Computed values

1. TaVO5 (space group Pmn2_1, No. 31), +1.5% biaxial strain in the (100) plane: PBE volume 13.6 Å³/atom; vs measured: unstrained TaVO5 (Pnma): volume 16.19 Å³/atom (diffraction)
2. ordered In0.5Ga0.5Te (space group I222, No. 23): r²SCAN+SOC volume 31.1 Å³/atom
3. Cr2WAlN4 (space group P3m1): PBEsol (remark: doubtful) volume 8.7 Å³/atom
4. ZrSe2 (space group I4_1/amd, No. 141): rVV10 volume 27.0 Å³/atom